O2 Zr1 (Pbcn, orthorhombic), window: 700 1400
functional: vdW-DF3-opt2
wavenumber of the most intense Raman band in the 700–1400 cm⁻¹ region: 753 cm^-1
highest Γ-point phonon frequency without LO–TO splitting: 753 cm^-1
experiment: O2 Zr1 (monoclinic, P21/c): highest zone-centre phonon = 753 cm⁻¹ (powder, Raman spectroscopy)

O5 Se1 Ti1 (Cc, monoclinic), window: 700 1400
functional: r2SCAN+rVV10
remark: with a line 87% as strong at 779 cm⁻¹
wavenumber of the most intense Raman band in the 700–1400 cm⁻¹ region: 949 cm^-1

Mg1 O8 Ta2 Zr1 (C2/c, monoclinic), window: 700 1400
functional: DFT-PBEsol
wavenumber of the most intense Raman band in the 700–1400 cm⁻¹ region: 833 cm^-1
Raman scattering efficiency of the strongest peak in the 700–1400 cm⁻¹ range: 114.5 10⁻⁹ per cm and steradian
total Raman efficiency S_tot in the 700–1400 cm⁻¹ window without LO lines: 125.5 10⁻⁹ per cm and steradian
Raman area ratio A_peak/A_total (strongest peak within 700–1400 cm⁻¹ over full spectrum): 9 %
highest Γ-point phonon frequency without LO–TO splitting: 833 cm^-1

Ca1 O4 W1 (I41/a, tetragonal), window: 700 1400
functional: DFT-PBEsol
wavenumber of the most intense Raman band in the 700–1400 cm⁻¹ region: 899 cm^-1
Raman scattering efficiency of the strongest peak in the 700–1400 cm⁻¹ range: 487.5 10⁻⁹ per cm and steradian
total Raman efficiency S_tot in the 700–1400 cm⁻¹ window without LO lines: 561.0 10⁻⁹ per cm and steradian
integrated intensity of the strongest Raman peak between 700 and 1400 cm⁻¹ relative to the total above 50 cm⁻¹ (LO modes excluded): 36 %
highest Γ-point phonon frequency without LO–TO splitting: 906 cm^-1
experiment: highest zone-centre phonon = 911 cm⁻¹ (room-temperature Raman scattering)

O4 Se1 Zn1 (Cmcm, orthorhombic), window: 700 1400
functional: DFT (r2SCAN)
wavenumber of the most intense Raman band in the 700–1400 cm⁻¹ region: 875 cm^-1
Raman scattering efficiency of the strongest peak in the 700–1400 cm⁻¹ range: 358.9 10⁻⁹ per cm and steradian
total Raman efficiency S_tot in the 700–1400 cm⁻¹ window without LO lines: 746.2 10⁻⁹ per cm and steradian
integrated intensity of the strongest Raman peak between 700 and 1400 cm⁻¹ relative to the total above 50 cm⁻¹ (LO modes excluded): 35 %
highest Γ-point phonon frequency without LO–TO splitting: 926 cm^-1

O8 Th1 W2 (P-3m1, trigonal)
functional: DFT (r2SCAN)
remark: with a line 81% as strong at 1012 cm⁻¹
wavenumber of the most intense Raman band in the 700–1400 cm⁻¹ region: 749 cm^-1